Computed values

Hf₂TiWC₄ (space group C2/m, #12)
functional: LDA
volume: 11 Å^3/atom

SnIr₃O₈ (space group Immm, #71)
functional: LDA
remark: doubtful: it includes the strain energy of another functional's geometry
E_f: -1.4 eV atom⁻¹

hexagonal Gd2O3 (space group P-3m1), -0.8% biaxial strain in the (11-20) plane
functional: r2SCAN
electron effective mass: 0.74 m0

BaSrSTe (space group R3m, #160)
functional: LDA
E_f: -2.1 eV atom⁻¹

NaCaLuH₆ (space group P6̄, #174), (112̄0)-plane biaxial strain: +1.6%
functional: r2SCAN
remark: doubtful
electron effective mass: 1.05 m0

Mo2Al3 (space group I4/mmm)
functional: LAK
reflectance at 589 nm: 56.26 %
n(589 nm): 3.175
k (589 nm): 3.407
n(193 nm): 1.973
k (193 nm): 2.987

La2PbI2 (space group R-3m), +0.5% biaxial strain in the (001) plane
functional: vdW-DF3-opt1
remark: doubtful: the gap is so narrow that the bands may be inverted
directional harmonic mean hole mass ⟨1/m_h*⟩⁻¹: 0.595 m0

CoSi₂ (space group C2/m, #12)
functional: GFN1-xTB (tight binding)
volume: 14 Å^3/atom
lab value: CoSi2 (Fm-3m): volume 12.87 Å³/atom (diffraction)

ZnN₆ (space group C2, #5)
functional: PBEsol
volume: 14 Å^3/atom

AlPSiS (space group P3m1, #156)
functional: LDA (VWN)
theoretical band-gap energy: 1.1 eV

C₁₀H₆Cl₂N₂S₂ (space group P1̄, #2), under 1 GPa pressure
functional: MGGAC
remark: doubtful
directional harmonic mean hole mass ⟨1/m_h*⟩⁻¹: 5.388 m0

Zr₂Ti₂CrN₅ (space group Cm, #8), ↑↑↓
functional: WC
remark: doubtful: it includes the strain energy of another functional's geometry
ΔE relative to the FM-initialised state: 108.5 meV per Cr atom

ScInBr6 (space group Fm-3m)
functional: MS2
remark: doubtful
directional harmonic mean hole mass ⟨1/m_h*⟩⁻¹: 1.192 m0

Sr₂HfTiO₆ (space group P4/mmm, #123)
functional: HSE06
cell length a: 4.020 Å
cell parameter along the c axis: 7.968 Å
mass density: 6.418 g/cc
mean distance to the closest neighbouring atom: 2.130 Å
smallest first-neighbour distance of strontium: 2.763 Å
maximum first-shell bond length around strontium: 2.898 Å

Co4AgTi5 (space group P4/mmm)
functional: PET-OMat-S (machine-learned potential)
frequency of the lowest Γ-point optical mode (negative values denote imaginary frequencies): 50.28 cm⁻¹

C₂₂H₁₄ (space group P1̄, #2), under 0.5 GPa pressure
functional: HSE06+D3
theoretical minimum direct band gap: 1.199 eV
lab value: C22H14 (P-1) at ambient pressure: optical gap 1.78 eV (10 K, reflectance and transmission)